Calculated properties

trigonal ordered InP0.5Sb0.5 (P3m1, #156); DFT-r2SCAN; volume: 30.3 Å³/atom
tetragonal ordered Ta0.5Nb0.5C (P4/mmm, #123); DFT-PBE; volume: 11.3 Å³/atom
FeB (Pnma); PET-OMat-S (machine-learned potential); volume: 8.0 Å³/atom [measured: volume 8.23 Å³/atom (300 K, diffraction)]
3R-MoS2; rev-vdW-DF2; volume: 18.0 Å³/atom [measured: volume 17.68 Å³/atom (diffraction)]
orthorhombic Ni2PtFe3 (Cmmm, #65); SevenNet-0 (machine-learned potential); volume: 12.0 Å³/atom
orthorhombic C3Si7 (Imm2, #44); DFT-PBE; volume: 13.7 Å³/atom
orthorhombic PtTiSi (Pnma, #62); PET-MAD-S 1.6+D3(BJ) (machine-learned potential); volume: 14.5 Å³/atom
orthorhombic TiVO4 (Cmmm, #65); BLYP; volume: 10.7 Å³/atom
monoclinic RhIr3 (C2/m, #12); DFT-PBEsol; volume: 13.9 Å³/atom
orthorhombic VMo3S8 (Pmm2, #25); GFN1-xTB (tight binding) (remark: doubtful: it relaxed to a cell whose proportions differ from the given one's by over 8%); volume: 17.2 Å³/atom
SrCdSbF (P4/nmm); RPBE; volume: 25.5 Å³/atom
monoclinic SnGe2O6 (C2, #5); rigid-ion Morse (force field); volume: 18.1 Å³/atom
tetragonal ordered Si0.75Ge0.25 (P-4m2, #115); DFT-PBEsol; volume: 20.6 Å³/atom
cubic Ti2CoFe (Fm-3m, #225); DFT-PBEsol; volume: 12.5 Å³/atom
trigonal In3P2As (P3m1, #156); PET-OMAD-S (machine-learned potential); volume: 26.3 Å³/atom
monoclinic Au5Fe3 (P2/m, #10); DFT (LDA); volume: 14.9 Å³/atom
cubic Fe2TiC (Fm-3m, #225); DFT-r2SCAN; volume: 9.5 Å³/atom
In4GaAs2Sb3 (Cm); PBE+D3; volume: 31.8 Å³/atom
alpha-Sn (Fd-3m, #227); DFT-r2SCAN; volume: 35.4 Å³/atom [measured: volume 34.19 Å³/atom (diffraction)]
monoclinic AlScGaInO6 (Cm, #8); DFT-PBE; volume: 12.2 Å³/atom
orthorhombic Ni5CoFePt (Immm, #71); PET-OMat-S (machine-learned potential); volume: 11.6 Å³/atom
body-centered cubic Nb; PET-MAD-S 1.6 (machine-learned potential); volume: 18.2 Å³/atom [measured: volume 18.07 Å³/atom (diffraction)]
hexagonal MoCrCN (P-6m2, #187); PET-OMat-S (machine-learned potential); volume: 9.2 Å³/atom
monoclinic PbSnI4 (P2/m, #10); SevenNet-l3i5+D3(BJ) (machine-learned potential); volume: 41.0 Å³/atom